Calculations on Mn5O8 [R-3m] with r2SCAN+U yield an enthalpy of formation of -2.0 eV per atom.
Calculations on RbScO2 [P63/mmc] with GGA-PBE yield an atomic volume of 15 Å³/atom. In the lab, it shows a volume of 14.63 Å³/atom (diffraction).